GaAl2As2P(11-20) (#156), 7.9 Å slab by r²SCAN → mean distance to the nearest neighbour 2.382 Å, distance between the film's outermost nuclei 6.520 Å, shortest distance between two atoms 2.316 Å
H2Al2SO3, 2D slab by GGA-PBEsol (remark: doubtful) → ionization energy 2.84 eV
aluminium (#139) by GGA-PBEsol → density 2.764 g/cm³, mean distance from Al to its 12 nearest neighbours 2.841 Å; vs expt.: Al (phase not stated): density 2.7 g/cm³ (293 K, cubic)
ZrTiO4 (I41/a), neutral O interstitial, 24-atom cell by GGA-PBEsol → theoretical widest gap near the Fermi level 2.810 eV, theoretical gap between filled and empty levels 2.810 eV; vs expt.: undoped ZrTiO4 (alloy, Pbcn): band gap 3.65 eV (diffuse reflectance at room temperature)